trigonal AsO2Ti3 (#164) was studied in WC (remark: doubtful: it includes the strain energy of another functional's geometry), where its formation energy equals -1.81 eV/atom. Within rev-vdW-DF2, MnSe5F (P1) is found to have a calculated density of 4.701 g/cc, a nearest-neighbor distance averaged over all atoms of 2.318 angstrom, a cell length a of 4.238 angstrom, a b lattice parameter of 5.064 angstrom, a lattice constant c of 8.469 angstrom and an average distance from the Se site to its first coordination shell of 2.399 angstrom. Within MACE-MPA-0 (machine-learned potential), rhombohedral Cr4V3 (#148) (ε_[0001] = +0.5%, uniaxial) is found to have a strain energy of 0.172 meV atom⁻¹ and a σ (uniaxial, tension positive) of 0.888 GPa. Within vdW-DF-cx, hexagonal Co3Ge (#194) (remark: doubtful: it includes the strain energy of another functional's geometry) is found to have a formation energy of -0.09 eV/atom. Within AM05, cubic Cl6KV (#216) (ε_[111] = +2%, uniaxial) is found to have a calculated minimum direct band gap of 0.890 eV. Within HISS, orthorhombic Fe3Se (#63) is found to have an atomic volume of 15.9 Å³ per atom. Within PET-MAD-S 1.6 (machine-learned potential), Ag2CdSiS2Se2 (C2) (+1.6% biaxial strain in the (001) plane) is found to have an atomic volume of 24.1 Å³ per atom. cubic Au (#225) (ε_[110] = -1.2%, uniaxial) was studied in hybrid DFT (HSE06), where its DOS near E_F (about ±0.2 eV) equals 0.230 states/eV per atom and its Fermi-surface average of v_F equals 16.66 10⁵ m/s. Within DFT (PBEsol), FeNi5 (Cmmm) is found to have a calculated density of 9.200 g/cc, a nearest-neighbor distance averaged over all atoms of 2.443 angstrom, a cell length a of 3.482 angstrom, a b lattice parameter of 10.38 angstrom, a lattice constant c of 3.490 angstrom and a mean distance d_avg of the 12 nearest atoms from the Ni site of 2.459 angstrom. orthorhombic CuPPtTe2 (#36) (under biaxial strain of +2% in the (100) plane, other dimensions fixed) was studied in DFT (r2SCAN), where its calculated bandgap energy equals 0.00 eV. Within DFT (r2SCAN), tetragonal Pb2SSn2Te3 (#99) is found to have a median optical excitation energy of 2.108 eV. Within DFT (r2SCAN), triclinic C14H12N2S4 (#2) (at a pressure of 2 GPa) is found to have a calculated minimum direct band gap of 0.858 eV. rhombohedral BGa2InSb4 (#160) (at a pressure of 4 GPa) was studied in hybrid DFT (HSE06), where its DOS near E_F (about ±0.2 eV) equals 0.033 states/eV per atom. Within PET-OMat-S (machine-learned potential), orthorhombic AlGaTi4 (#65) (remark: without LO-TO splitting) is found to have an ω_max(Γ) of 332 1/cm. Within vdW-DF-C09, tetragonal Bi2ClLaO4 (#123) (under biaxial strain of +1% in the (001) plane, other dimensions fixed) is found to have a calculated minimum direct band gap of 1.392 eV. Experiment gives unstrained Bi2ClLaO4 (P21/c) a band gap of 2.79 eV (powder, optical absorption edge). Within PET-OMat-S+D3(BJ) (machine-learned potential), C22H12Se4 (P-1) is found to have an atomic volume of 11.3 Å³ per atom. Within DFT (r2SCAN), tetragonal Al5Rh4Ta (#123) is found to have a DOS near E_F (about ±0.2 eV) of 0.283 states/eV per atom. rhombohedral AlGaIn3N5 (#160) was studied in r2SCAN-L, where its atomic volume equals 13.8 Å³ per atom. Within MS1, cubic Ac2NaOsSe6 (#225) is found to have a formation energy of -0.87 eV/atom. cubic Ni3Ta (#221) was studied in DFT (PBEsol), where its C44 equals 3.31 GPa and its Poisson's ratio (Voigt–Reuss–Hill average) equals 0.481. Within MACE-MPA-0 (machine-learned potential), orthorhombic Cu2SnTe3 (#36) ((001) biaxial strain, ε = +1%) is found to have a strain energy of 1.359 meV atom⁻¹ and an average in-plane normal stress (+ tensile, − compressive) of 0.728 GPa. monoclinic Ge3Mg2O6Zn (#6) was studied in DFT (LDA), where its orientationally averaged effective hole mass (harmonic average) equals 1.202 m_0. BaBiS3 (Pm-3m) was studied in LAK, where its atomic volume equals 29.2 Å³ per atom. VInO3 (P63/mmc) was studied in DFT (r2SCAN), where its calculated density equals 5.767 g/cc, its nearest-neighbor distance averaged over all atoms equals 2.090 angstrom, its cell length a equals 3.447 angstrom, its lattice constant c equals 11.96 angstrom and its mean distance d_avg of the 5 nearest atoms from the In site equals 2.057 angstrom. Within rVV10, triclinic C12H12Br4CuN2 (#2) (under biaxial strain of +1.6% in the (100) plane, other dimensions fixed) is found to have a strain energy of 1.223 meV atom⁻¹ and an average in-plane normal stress (+ tensile, − compressive) of 0.939 GPa. tetragonal FeO4Sb (#109) was studied in TPSS (remark: doubtful: it includes the strain energy of another functional's geometry), where its formation energy equals -1.37 eV/atom. Nb2Ni2Zn3 (C2/m) (-1% uniaxial strain along [010]) was studied in SevenNet-l3i5 (machine-learned potential), where its atomic volume equals 14.4 Å³ per atom. Within DFT (r2SCAN), orthorhombic C4Nb3 (#71) is found to have a Debye temperature Θ_D from the average sound velocity of 572.6 K. Within r2SCAN+rVV10, Sc2MnPt9 (P4/mmm) is found to have a DOS near E_F (about ±0.4 eV) of 0.679 states/eV per atom, a degree of spin polarisation around E_F of 9.31 % and a largest local magnetic moment (spin contribution) of 4.208 μ_B. Within SevenNet-0 (machine-learned potential), Tl2Li2SeTe (P4mm) is found to have a C44 of 1.86 GPa and a Poisson's ratio (Voigt–Reuss–Hill average) of 0.415. hexagonal CsLa2O4Rb (#187) was studied in DD-RSH-CAM, where its calculated minimum direct band gap equals 5.706 eV and its median optical excitation energy equals 11.49 eV. Within PET-OMat-S+D3(BJ) (machine-learned potential), MgCu2SnTe4 (I-42m) is found to have a C44 of 23.12 GPa, a Poisson's ratio (Voigt–Reuss–Hill average) of 0.351, a polycrystalline longitudinal elastic wave velocity v_l of 3.588 km/s, an isotropic aggregate V_S of 1.719 km/s and a Debye temperature Θ_D from the average sound velocity of 186.8 K.